Calculated properties

Ti5TaRu6 in Cmmm, orthorhombic
functional: PET-OMat-S (machine-learned potential)
volume: 14.9 Å³ per atom

CO2-III
functional: DFT-LDA
volume: 12.1 Å³ per atom
lab value: CO2 (Pa-3): volume 14.82 Å³/atom (150 K, diffraction)

Ir3Mg4 in R-3m, rhombohedral
functional: HSE06 hybrid DFT
remark: doubtful: it relaxed to a cell whose proportions differ from the given one's by over 8%
volume: 16.8 Å³ per atom

AgCu2Bi4 in R-3m, rhombohedral, at 6 gigapascals
functional: r2SCAN meta-GGA
volume: 22.9 Å³ per atom